Task: estimate the MVS result for Nb3WFe2 in P4/mmm (spins alternating (110) planes).
Answer: density of states within about 0.4 eV of the Fermi level 1.031 states/eV per atom and largest spin moment on one atom 2.429 μB

Task: estimate the r²SCAN+D3(BJ) result for SnO in Pmn21 (-1.5% biaxial strain parallel to (100), zero out-of-plane strain).
Answer: mean distance to the nearest neighbour 2.120 Å, shortest distance from O to its first shell of neighbours 2.120 Å and longest distance from O to its first shell of neighbours 2.132 Å

Q: What does r²SCAN give for Ti2MnFe in P4/mmm (P4/mmm-type order, 33% pairs of dissimilar atoms) (remark: doubtful)?
A: The calculated band gap is 0.0 eV.

Task: estimate the HSE06+D3 result for C8H2Cl4O4 in C2/m (at p = 4.5 GPa) (remark: doubtful).
Answer: mean electron mass 1.95 m_e

Q: What does SevenNet-0 (machine-learned potential) give for RbAuF6 in R-3?
A: The elastic constant C44 is 3.94 GPa, the Poisson's ratio (Hill average) is 0.300, the longitudinal speed of sound in a polycrystal is 2.034 km/s, the transverse speed of sound in a polycrystal is 1.087 km/s and the elastic Debye temperature is 138.5 K.

Task: estimate the HSE result for NaSr4Ta3O12 in Im-3m.
Answer: mean electron mass 0.73 m_e

Task: estimate the LAK result for Cd2SeTe in P4/nmm (+1.5% uniaxial strain along [100]).
Answer: calculated band gap 0.0 eV

Task: estimate the GGA-PBEsol result for Fe13CoIr2 in P4/mmm.
Answer: bulk modulus 204 GPa

Task: estimate the SOGGA result for CdHg2ZnTe4 in I-4 (+1.6% biaxial strain parallel to (001), zero out-of-plane strain).
Answer: calculated band gap 0.0 eV

Q: What does r²SCAN give for tetragonal Mo2B (ε_biax = +0.5% in the (001) plane)?
A: The volume is 12 Å³/atom.
As measured, unstrained Mo2B (I4/mcm) has a volume of 12.15 Å³/atom (diffraction).

Q: What does GGA-PBEsol give for Pb4Sn3Te7 in R3m (-3.6% biaxial strain in the (0001) plane, other dimensions held)?
A: The energy relative to the unstrained cell is 28.88 meV/atom and the mean in-plane stress, positive in tension is -4.198 GPa.

Task: estimate the rev-vdW-DF2 result for Sn5Se6 in R-3m (+1% biaxial strain in the (0001) plane).
Answer: volume 27 Å³/atom

Q: What does WC give for Mg2SnHg2S5 in R3m (at p = 8 GPa)?
A: The density of states within about 0.2 eV of the Fermi level is 0.132 states/eV per atom.

Q: What does LDA (VWN) give for Pt5Li in P4/mmm (on the lattice of Pt5Cu)?
A: The calculated band gap is 0.0 eV.

Q: What does SevenNet-l3i5 (machine-learned potential) give for AlHf2NbO8 in I-4m2?
A: The lowest optical phonon at the zone centre (negative if imaginary) is 23.37 cm⁻¹.

Q: What does MACE-MPA-0 (machine-learned potential) give for Pb4GeSi7 in P3m1 (at p = 4 GPa) (remark: doubtful: it relaxed to a cell whose proportions differ from the given one's by over 8%)?
A: The volume is 25 Å³/atom.

Task: estimate the LDA result for AuS2I in C2221.
Answer: volume 27 Å³/atom

Q: What does MS2 give for Pb3Hg2S3Te2 in I-4m2?
A: The hole mass (harmonic mean over directions) is 0.995 m_e.

Task: estimate the SevenNet-l3i5 (machine-learned potential) result for Ti6InSn in Pm-3.
Answer: lowest optical phonon at the zone centre (negative if imaginary) 65.91 cm⁻¹

Task: estimate the LDA result for NbCo4Pt in F-43m (+3% biaxial strain in the (001) plane).
Answer: density of states within about 0.2 eV of the Fermi level 1.693 states/eV per atom, spin polarisation near the Fermi level -62.40 %, largest spin moment on one atom 1.045 μB, magnetocrystalline anisotropy (positive for an easy axis) 0.209 meV/atom, magnetocrystalline anisotropy per volume (positive for an easy axis) 2.784 MJ/m³ and orbital moment of the most magnetic element 0.051 μB

Q: What does r²SCAN give for Sr8CuN4 in R-3m?
A: The energy of formation is -0.6 eV/atom.

Task: estimate the vdW-DF3-opt2 result for Sr3Ca5Ni2S12 in R32.
Answer: hole mass (harmonic mean over directions) 0.670 m_e

Q: What does r²SCAN give for CaPtGa6 in P4/mmm?
A: The lattice constant a is 4.257 Å, the lattice constant c is 8.294 Å, the density is 7.219 g/cm³ and the mean distance to the nearest neighbour is 2.617 Å.

Q: What does r²SCAN give for anosovite-type Ta3N5?
A: The longest distance from N to its first shell of neighbours is 2.265 Å.

Q: What does GGA-PBEsol give for Li4Sr4Bi3Sb in I4mm (+0.75% uniaxial strain along [100])?
A: The calculated band gap is 0.6 eV.

Q: What does TPSS give for CrMnCu6 in P4/mmm (remark: not the ground state)?
A: The net moment is 1.0 μB/atom.

Q: What does SevenNet-0 (machine-learned potential) give for Ca2IrO4 in P4/mmm?
A: The shear modulus (Hill average) is 27.36 GPa, the Young's modulus (Hill average) is 72.37 GPa, the elastic constant C11 is 153.2 GPa, the elastic constant C12 is 35.40 GPa, the elastic constant C13 is 25.97 GPa and the elastic constant C33 is 133.0 GPa.

Q: What does SevenNet-l3i5 (machine-learned potential) give for YScCO in P63mc (remark: without LO-TO splitting)?
A: The top optical phonon is 558 cm-1.

Q: What does vdW-DF3-opt1 give for Ta2Au3 in I4/mmm?
A: The density of states within about 0.2 eV of the Fermi level is 0.602 states/eV per atom.

Task: estimate the r²SCAN result for Rb2Na2AuBr2Cl in P2/m.
Answer: mean electron mass 0.48 m_e

Q: What does PBEsol+DMFT give for Ti2GaN in P63/mmc (+0.8% uniaxial strain along [1-100])?
A: The calculated band gap is 0.0 eV.

Task: estimate the v2-sregTM result for Co4Ag3 in I4/mmm.
Answer: density of states within about 0.2 eV of the Fermi level 0.650 states/eV per atom, spin polarisation near the Fermi level -61.75 % and largest spin moment on one atom 1.758 μB